Computed values

Compound	Symmetry	Functional	Volume [Å³/atom]	observed
trigonal MgCd2S3 (magnesium cadmium sulfide)	P3m1, No. 156	PBEsol	24	-
TiO2	P6222	GFN1-xTB (tight binding)	17	TiO2 (P42/mnm): volume 10.41 Å³/atom (diffraction)